Computed values

Task: estimate the optB88-vdW result for γ-InSe (R3m) (remark: without LO-TO splitting).
Answer: highest phonon wavenumber at q = 0 (without LO–TO splitting) 215 cm-1
Experimentally, it has a highest zone-centre phonon of 227 cm⁻¹ (gamma (layered), Raman).

Q: What does DFT-LDA give for CO2 (P42/mnm) (remark: without LO-TO splitting)?
A: The highest phonon wavenumber at q = 0 (without LO–TO splitting) is 1150 cm-1.
In experiments on CO2 (alpha-CO2 (cubic), Pa-3), the highest zone-centre phonon is 2344 cm⁻¹ (film, 65 K, infrared transmission spectroscopy).

Q: What does MACE-MPA-0 (machine-learned potential) give for a 2D sheet of GeSSe (remark: without LO-TO splitting)?
A: The highest phonon wavenumber at q = 0 (without LO–TO splitting) is 304 cm-1.

Task: estimate the PET-OMAD-S (machine-learned potential) result for trigonal ZrNb2CN2 (P3m1) (remark: without LO-TO splitting).
Answer: highest phonon wavenumber at q = 0 (without LO–TO splitting) 621 cm-1

Task: estimate the PET-OMAD-S+D3(BJ) (machine-learned potential) result for trigonal S (P3221) (-0.75% biaxial strain in the (0001) plane) (remark: without LO-TO splitting).
Answer: highest phonon wavenumber at q = 0 (without LO–TO splitting) 491 cm-1
As measured, unstrained S (Fddd) has a highest zone-centre phonon of 477 cm⁻¹ (the highest of the modes with A_g symmetry, below 20 K, by vibrational spectroscopy).

Task: estimate the GGA-PBEsol result for trigonal CdZnSeTe (P3m1) (+0.8% uniaxial strain along [11-20]) (remark: without LO-TO splitting).
Answer: highest phonon wavenumber at q = 0 (without LO–TO splitting) 204 cm-1

Task: estimate the PBE+D3(BJ) result for Sb2STe2 (R3m) (+1% biaxial strain in the (0001) plane) (remark: without LO-TO splitting).
Answer: highest phonon wavenumber at q = 0 (without LO–TO splitting) 205 cm-1

Task: estimate the r2SCAN meta-GGA result for hexagonal LiZn2 (P6/mmm) (remark: without LO-TO splitting).
Answer: highest phonon wavenumber at q = 0 (without LO–TO splitting) 303 cm-1